First-principles data

Task: estimate the r²SCAN result for InCs$_{3}$Cl$_{6}$ in R-3, #148.
Answer: volume per atom 37 A^3/atom

Q: What does AK13 give for ScAsO$_{4}$ in Cmmm, #65?
A: The m$_{e}$* is 0.44 m0.

Task: estimate the mBEEF result for Pb$_{6}$S$_{5}$ in C2/m, #12 (+2% biaxial strain in the (001) plane).
Answer: DOS within ~0.4 eV of E$_{F}$ 0.134 states/eV per atom

Q: What does HSE06+D3 give for H in I4/mmm, #139 (remark: without LO-TO splitting)?
A: The highest optical phonon frequency at Γ is 4356 cm⁻¹.
Experiment gives H2 (P63/mmc) a highest zone-centre phonon of 4150 cm⁻¹ (coherent Raman spectroscopy of the Q1(0) vibron).

Task: estimate the r²SCAN result for orthorhombic LuLaO$_{3}$ (+2% biaxial strain in the (001) plane, other dimensions held).
Answer: strain energy E$_{s}$ 12.11 meV/atom and average in-plane normal stress (+ tensile, − compressive) 6.340 GPa

Q: What does r²SCAN give for CaZn5P4 in P-3m1?
A: The mass per unit volume is 4.578 g/cm³, the ⟨d$_{NN}$⟩ is 2.491 angstrom, the unit cell dimension a is 3.946 angstrom, the c-axis length is 13.20 angstrom and the first-shell ⟨d⟩ at the Zn site is 2.515 angstrom.

Q: What does HSE06+D3(BJ) give for SbH in P2$_{1}$/m, #11?
A: The calculated bandgap energy is 0.0 eV.

Q: What does r2SCAN+rVV10 give for BiLiS in P2$_{1}$/m, #11?
A: The first-shell ⟨d⟩ at the Bi site is 2.547 angstrom.

Task: estimate the rigid-ion Morse (force field) result for CuGdO$_{2}$ in P6$_{3}$/mmc, #194 (at 4.5 GPa) (remark: doubtful: it relaxed to a cell whose proportions differ from the given one's by over 8%).
Answer: volume per atom 15 A^3/atom

Task: estimate the HISS result for Ag$_{3}$TeSe$_{3}$Br in R3m, #160.
Answer: calculated bandgap energy 2.1 eV

Q: What does SevenNet-0 (machine-learned potential) give for Rb2ZrF4Cl2 in C2/m?
A: The lowest q = 0 optical phonon frequency ν$_{opt}$ (minus sign if imaginary) is 35.69 cm⁻¹.

Q: What does DFT-LDA give for Sc$_{2}$O$_{2}$S in P-3m1, #164?
A: The m$_{e}$* is 0.80 m0.

Task: estimate the r²SCAN result for BaO in P6$_{3}$/mmc, #194 (remark: doubtful).
Answer: c-axis length 5.576 angstrom

Q: What does DFT-LDA give for RbCsTe in P4$_{2}$/mmc, #131?
A: The m$_{e}$* is 0.29 m0.

Q: What does HSE12s give for AgPt$_{2}$Mo in P4/mmm, #123?
A: The volume per atom is 16 A^3/atom.

Q: What does PET-OMat-S+D3(BJ) (machine-learned potential) give for CsCl-type KH in Pm-3m, #221 (-2.4% biaxial strain in the (001) plane)?
A: The volume per atom is 18 A^3/atom.
When unstrained KH (Fm-3m) is measured, the volume is 23.15 Å³/atom (diffraction).

Task: estimate the N12 result for ScBa$_{2}$SbO$_{6}$ in Fm-3m, #225 (+2.25% biaxial strain in the (001) plane).
Answer: strain energy E$_{s}$ 11.92 meV/atom and average in-plane normal stress (+ tensile, − compressive) 6.180 GPa

Task: estimate the DFT-LDA result for ordered TiS$_{0.5}$Se$_{1.5}$ in P-3m1, #164.
Answer: formation energy -1.2 eV per atom

Task: estimate the DFT-LDA result for Mg3Sb2O8 in R-3m.
Answer: relative permittivity ε$_{r}$ (electronic contribution, averaged over directions) 3.793, static refractive index n(0) averaged over directions 1.948 and Δn (n$_{e}$ − n$_{o}$) 0.098

Q: What does HISS give for PbTlI$_{3}$ in R-3, #148?
A: The θ$_{D}$ from elastic constants is 68.76 K.

Task: estimate the DD-RSH-CAM result for anatase TiO$_{2}$ (+1.5% uniaxial strain along [110]).
Answer: calculated minimum direct band gap 4.800 eV
In the lab, unstrained TiO2 (anatase, I41/amd) shows a smallest direct gap of 3.98 eV (experiment quoted from earlier work).

Q: What does PET-OMat-S (machine-learned potential) give for SnInAg$_{6}$ in Fm-3m, #225?
A: The formation energy is 0.0 eV per atom.

Q: What does GGA-PBEsol give for PdPtRhTa in I-4m2, #119?
A: The compression modulus is 274 GPa.

Q: What does GGA-PBEsol give for AlCuCo$_{2}$ in I4/mmm, #139?
A: The second-order elastic constant C$_{12}$ is 154.5 GPa, the second-order elastic constant C$_{13}$ is 170.5 GPa, the second-order elastic constant C$_{33}$ is 185.5 GPa, the second-order elastic constant C$_{44}$ is 129.4 GPa, the largest atomic spin magnetic moment is 1.002 μ_B and the Poisson's ratio from the Hill-averaged bulk and shear moduli is 0.347.